cristobalite-type boron arsenate, at 9 GPa | PBE | volume per atom: 10.4 Å3/atom [expt.: BAsO4 (I-4) at ambient pressure: volume 11.26 Å³/atom (diffraction)]
TaTiB2 (P4/mmm) | RPBE | density of states within about 0.2 eV of the Fermi energy: 0.333 states/eV per atom | avg. Fermi velocity vF: 7.125 10⁵ m/s
merenskyite (palladium ditelluride), at 1 GPa | PBEsol | ΔV/V0: -1.422 %
LaIrSi3 (I4mm) | LDA | volume per atom: 17.6 Å3/atom [expt.: volume 18.04 Å³/atom (diffraction)]
ZnKP (P63/mmc) | PBEsol | volume per atom: 23.7 Å3/atom [expt.: volume 24.48 Å³/atom (diffraction)]
LiI (lithium iodide) (Fm-3m), uniaxial ε_[001] = +2%, ε⊥ = 0 | PBEsol | ⟨dNN⟩: 2.950 Å | minimum first-shell coordination distance d_min of I: 2.950 Å | longest I–neighbour distance in the first coordination sphere: 3.009 Å
RbYS2 (R-3m), -2% biaxial strain in the (0001) plane | HSE06@PBE | calculated energy band gap: 3.15 eV [expt.: RbYS2 (R-3m): band gap 4.04 eV (doped, band edge in photoluminescence excitation)]
RbO3Cl (R3m) | PBEsol (remark: without LO-TO splitting) | top zone-centre optical mode: 899 1/cm
LiLu (Pm-3m) | PBEsol | density ρ: 6.580 g/cc | ⟨dNN⟩: 3.101 Å | cell parameter a: 3.581 Å | Li-site bond length averaged over the 8 nearest neighbours: 3.101 Å
BeLiSb (P4/nmm) | LDA (remark: doubtful) | low-frequency dielectric constant: 16.9
Al2AgTi (I-4m2) | PBEsol | elastic stiffness c13: 81.91 GPa | elastic stiffness c33: 166.5 GPa | elastic stiffness c44: 51.50 GPa | direction-averaged Drude plasma frequency: 4.626 eV | ħω_p,ab: 4.198 eV | Drude plasma frequency for light polarized along c: 5.381 eV
α-quartz SiO2 (P3121) | PW91 (remark: doubtful: it includes the strain energy of another functional's geometry) | relative energy (rutile phase = 0): -186.2 meV/atom